{"formula": "Al4C2SSe", "sg": "I-4", "case": "under +5.4% shear between [100] and [001]", "xc": "DFT (r2SCAN)", "static εr": 10.4}
{"formula": "BeNaAgSiSe4", "sg": "I-4", "case": "-1.6% strain applied along the [110] axis", "xc": "DFT (r2SCAN)", "static εr": 8.8}
{"formula": "ordered Sc0.25Al0.75N", "sg": "R3m", "case": "(0001) plane strained biaxially by +1.5%", "xc": "DFT (PBEsol)", "static εr": 10.3, "expt.": "Sc0.25Al0.75N (alloy, wurtzite, P63mc): static permittivity 22 (film, along c, 300 K, capacitance-voltage)"}
{"formula": "Rb4OBrI", "sg": "I4mm", "case": "lattice parameters set to K4OBrI values", "xc": "r2SCAN+D3(BJ)-ATM", "remark": "doubtful", "static εr": 6.5}
{"formula": "Cs2PbBr4", "sg": "C2/m", "case": "(010) plane strained biaxially by -2%", "xc": "DFT (PBEsol)", "static εr": 12.0}
{"formula": "BaSiCl6", "sg": "Fm-3m", "xc": "DFT (PBEsol)", "static εr": 7.7}
{"formula": "cadmium gallium selenide", "sg": "P-42m", "xc": "DFT (PBEsol)", "remark": "doubtful", "static εr": 11.2, "expt.": "CdGa2Se4 (I-4): static permittivity 9.7 (in the basal plane)"}
{"formula": "niobium pentoxide", "sg": "C2/m", "case": "+1% strain applied along the [001] axis", "xc": "DFT (PBEsol)", "static εr": 29.5, "expt.": "unstrained Nb2O5 (amorphous): static permittivity 41.4 (ac value)"}
{"formula": "Ba2BiNbO6", "sg": "C2/m", "case": "+1.6% strain applied along the [001] axis", "xc": "DFT (PBEsol)", "static εr": 176.3}
{"formula": "ScSF", "sg": "P4/nmm", "case": "on the lattice of YSF", "xc": "DFT (r2SCAN)", "static εr": 131.6}
{"formula": "CuAl2Se3Cl", "sg": "Cm", "xc": "DFT (r2SCAN)", "static εr": 7.1}
{"formula": "LiIBr2", "sg": "P63/mmc", "xc": "DFT (r2SCAN)", "remark": "doubtful", "static εr": 14.4}
{"formula": "SrClBr", "sg": "R-3m", "case": "(11-20) plane strained biaxially by +0.5%", "xc": "DFT (r2SCAN)", "static εr": 7.8}
{"formula": "NaAlH4", "sg": "Cmcm", "case": "on the lattice of NaGaH4", "xc": "GAM", "static εr": 7.5}
{"formula": "Ga3Al4N7", "sg": "R3m", "xc": "DFT (PBEsol)", "static εr": 9.3}
{"formula": "cotunnite HfO2", "sg": "Pnma", "case": "-2.4% biaxial strain in the (001) plane", "xc": "DFT (PBEsol)", "static εr": 22.0, "expt.": "unstrained HfO2 (phase not stated): static permittivity 25 (bulk value)"}
{"formula": "Ra2SrSeS2", "sg": "C2/c", "xc": "DFT (PBEsol)", "static εr": 17.6}
{"formula": "ZnSiPSb", "sg": "Cc", "case": "(001) plane strained biaxially by +1.5%", "xc": "DFT (r2SCAN)", "remark": "doubtful", "static εr": 13.9}
{"formula": "ZnHfO3", "sg": "R3c", "case": "lattice parameters set to ZnGeO3 values", "xc": "DFT (r2SCAN)", "static εr": 12.9}
{"formula": "Ca2NI", "sg": "P63/mmc", "case": "at 0.5 GPa", "xc": "DFT (r2SCAN)", "static εr": 13.4}
{"formula": "CsCdClBr2", "sg": "P21/m", "xc": "DFT (r2SCAN)", "static εr": 7.8}
{"formula": "YWN3", "sg": "R3c", "xc": "DFT (r2SCAN)", "static εr": 64.7}
{"formula": "cubic perovskite lanthanum aluminate", "xc": "DFT (r2SCAN)", "static εr": 32.0, "expt.": "LaAlO3 (phase not stated): static permittivity 23.4 (microwave substrate)"}
{"formula": "ZnGeO3", "sg": "Amm2", "xc": "DFT (PBEsol)", "static εr": 7.1}
{"formula": "Rb3AuCl2", "sg": "Immm", "xc": "DFT (PBEsol)", "static εr": 5.9}
{"formula": "ordered Cd0.25Mg0.75Te", "sg": "Pmm2", "xc": "PBEsol+D3(BJ)", "static εr": 8.4}
{"formula": "YAlO2S", "sg": "P4mm", "xc": "BLYP", "static εr": 11.5}
{"formula": "sodium hydrogen selenide", "sg": "Cc", "xc": "DFT (PBEsol)", "static εr": 5.1}
{"formula": "Ba2SrO3", "sg": "Cmcm", "case": "at 4.5 gigapascals", "xc": "DFT (r2SCAN)", "static εr": 16.5}
{"formula": "4H-zinc sulfide", "sg": "P63mc", "case": "+2% strain applied along the [11-20] axis", "xc": "DFT (r2SCAN)", "static εr": 8.6, "expt.": "unstrained ZnS (zincblende, F-43m): static permittivity 8.1"}
{"formula": "YSeO3F", "sg": "P21/m", "xc": "DFT (PBEsol)", "static εr": 8.3}
{"formula": "CaTi2O4-type magnesium aluminate", "case": "+2.25% strain applied along the [100] axis", "xc": "DFT (r2SCAN)", "static εr": 16.3, "expt.": "unstrained MgAl2O4 (spinel, Fd-3m): static permittivity 8.3 (single crystal, 298 K)"}